First-principles data

Ti4Au4AlIn3 (Imm2) by SevenNet-0 (machine-learned potential) -> volume 18 Å^3/atom
orthorhombic inverse perovskite Sr3SiO by HSE06 hybrid DFT -> volume 26 Å^3/atom [lab value: volume = 25.54 Å³/atom (diffraction)]